{"formula": "WCoCu", "sg": "I4mm", "xc": "PET-OMat-S (machine-learned potential)", "volume per atom [Å³ per atom]": 12.8}
{"formula": "C13H6Cl2N3O2", "sg": "P21/c", "case": "-3% biaxial strain in the (001) plane", "xc": "rVV10", "volume per atom [Å³ per atom]": 11.4, "experiment": "unstrained C13H6Cl2N3O2 (P21/c): volume = 12.42 Å³/atom (293 K, diffraction)"}
{"formula": "GeSeTe", "case": "2D sheet", "xc": "HSE", "remark": "doubtful", "work function [eV]": 5.44}
{"formula": "triclinic C₁₈H₁₂N₄", "sg": "No. 2", "case": "1 GPa", "xc": "PBEsol+D3", "remark": "doubtful", "m_h* (harmonic average over directions) [m₀]": 0.653}
{"formula": "tetragonal PbIrBa", "sg": "No. 129", "case": "2 GPa", "xc": "PET-OMat-S (machine-learned potential)", "volume per atom [Å³ per atom]": 28.9}
{"formula": "rhombohedral BiTlNaCs", "sg": "No. 160", "xc": "MACE-MPA-0 (machine-learned potential)", "volume per atom [Å³ per atom]": 43.0}
{"formula": "Ta8Si", "sg": "I4/mmm", "xc": "r²SCAN", "formation energy per atom [eV/atom]": -0.09}
{"formula": "LaY2ScP4", "sg": "Imma", "case": "Imma order with 46% unlike pairs", "xc": "r²SCAN", "crystal density [g/cm^3]": 4.343, "average distance from each atom to its closest neighbor [angstrom]": 2.824, "a [angstrom]": 8.066, "b [angstrom]": 8.078, "cell length c [angstrom]": 11.40}
{"formula": "trigonal ZnMgSrF₆", "sg": "No. 149", "case": "under biaxial strain of +0.5% in the (0001) plane", "xc": "PET-MAD-S 1.6+D3(BJ) (machine-learned potential)", "volume per atom [Å³ per atom]": 13.8}
{"formula": "cubic W₃Ag", "sg": "No. 225", "xc": "r²SCAN", "D(E) averaged from about 0.2 eV below to about 0.2 eV above E_F [states/eV per atom]": 1.150}
{"formula": "rhombohedral CuLuO₂", "sg": "No. 166", "case": "under uniaxial strain of -0.8% in the [11̄00] direction", "xc": "HSE", "volume per atom [Å³ per atom]": 14.7}
{"formula": "Ca5Au4Tl", "sg": "P4/mmm", "xc": "SevenNet-0 (machine-learned potential)", "formation energy per atom [eV/atom]": -0.75}
{"formula": "triclinic C₁₀H₁₀AuN₂S₈", "sg": "No. 2", "xc": "optB88-vdW", "formation energy per atom [eV/atom]": -0.03}
{"formula": "tetragonal Rh₄MnNb₅", "sg": "No. 123", "xc": "r2SCAN+rVV10", "volume per atom [Å³ per atom]": 15.3}
{"formula": "orthorhombic Ni₅Fe₂Mn", "sg": "No. 65", "xc": "LDA", "D(E) averaged from about 0.2 eV below to about 0.2 eV above E_F [states/eV per atom]": 0.990, "spin polarisation near the Fermi level [%]": -10.69, "highest spin moment of any atom [μB]": 2.606}
{"formula": "cubic Ga₂Ti₆Se", "sg": "No. 225", "xc": "HISS+SOC", "remark": "doubtful: the gap is so narrow that the bands may be crossed or inverted", "theoretical band-gap energy [eV]": 0.03}
{"formula": "tetragonal InAu₅Co₄", "sg": "No. 123", "xc": "MACE-MPA-0 (machine-learned potential)", "volume per atom [Å³ per atom]": 15.8}
{"formula": "rhombohedral HfSeH₂", "sg": "No. 160", "xc": "GGA-PBEsol", "remark": "without LO-TO splitting", "top zone-centre optical mode [cm⁻¹]": 1397}
{"formula": "tetragonal Ga₂In₄PtLa", "sg": "No. 123", "case": "under biaxial strain of -1.5% in the (001) plane", "xc": "PET-OMat-S (machine-learned potential)", "volume per atom [Å³ per atom]": 23.2}
{"formula": "orthorhombic PbCo₃", "sg": "No. 63", "xc": "HSE", "remark": "doubtful", "formation energy per atom [eV/atom]": 0.12}
{"formula": "monoclinic CsHTe", "sg": "No. 11", "case": "0.5 GPa", "xc": "GGA-PBEsol", "a [angstrom]": 5.011, "b [angstrom]": 5.822, "cell length c [angstrom]": 7.730, "crystal density [g/cm^3]": 4.331, "average distance from each atom to its closest neighbor [angstrom]": 2.181, "shortest H–neighbor distance in the first coordination shell [angstrom]": 1.686}
{"formula": "orthorhombic SnGeSi₈", "sg": "No. 44", "case": "under uniaxial strain of -1% in the [001] direction", "xc": "HSE", "theoretical band-gap energy [eV]": 0.78}
{"formula": "orthorhombic AlGa₄As₃Sb₂", "sg": "No. 44", "xc": "HSE", "a [angstrom]": 4.152, "b [angstrom]": 4.153, "cell length c [angstrom]": 29.21, "crystal density [g/cm^3]": 5.105, "average distance from each atom to its closest neighbor [angstrom]": 2.526, "shortest Sb–neighbor distance in the first coordination shell [angstrom]": 2.611}
{"formula": "NaNbO3", "sg": "Pm-3m", "case": "at 4 GPa", "xc": "HSE", "volume per atom [Å³ per atom]": 11.9, "experiment": "NaNbO3 (Pm-3m) at ambient pressure: volume = 12.24 Å³/atom (diffraction)"}
{"formula": "trigonal Mg₄Hg₂S₃Se₃", "sg": "No. 156", "xc": "GGA-PBEsol", "volume per atom [Å³ per atom]": 25.2}
{"formula": "orthorhombic Li₃NaK₈P₄", "sg": "No. 44", "xc": "evGW0@PBEsol", "theoretical E_g^dir [eV]": 1.244}
{"formula": "orthorhombic Ti₂ZrSr₃O₉", "sg": "No. 65", "case": "6 GPa", "xc": "WC", "volume per atom [Å³ per atom]": 12.2}
{"formula": "orthorhombic dicobalt germanide (Co₂Ge)", "sg": "No. 62", "case": "under uniaxial strain of +0.8% in the [010] direction", "xc": "GGA-PBEsol", "a [angstrom]": 4.944, "b [angstrom]": 3.800, "cell length c [angstrom]": 7.107, "crystal density [g/cm^3]": 9.477, "average distance from each atom to its closest neighbor [angstrom]": 2.347, "shortest Ge–neighbor distance in the first coordination shell [angstrom]": 2.328, "experiment": "Co2Ge (orthorhombic Co2Si-type, Pnma): a = 5.02, b = 3.82, c = 7.26 Å (XRD, on the paper's own axes); unstrained Co2Ge (hexagonal, P63/mmc): density = 8.91 g/cm³"}
{"formula": "rhombohedral PtSrCl₆", "sg": "No. 166", "xc": "TASK", "m_h* (harmonic average over directions) [m₀]": 3.124}
{"formula": "trigonal RhScBaO₆", "sg": "No. 163", "case": "under biaxial strain of -3% in the (0001) plane", "xc": "r²SCAN", "relative change in the (0001) interplanar spacing [%]": 3.836}
{"formula": "orthorhombic Al₆Co₆Ti", "sg": "No. 71", "case": "under biaxial strain of +2% in the (001) plane", "xc": "GGA-PBEsol", "magnetization M [μ_B/atom]": 0.27}
{"formula": "Pb3MgS4", "sg": "P4/mmm", "case": "+3% biaxial strain in the (001) plane, other dimensions held", "xc": "optB86b-vdW", "electron effective mass m* [m₀]": 0.17}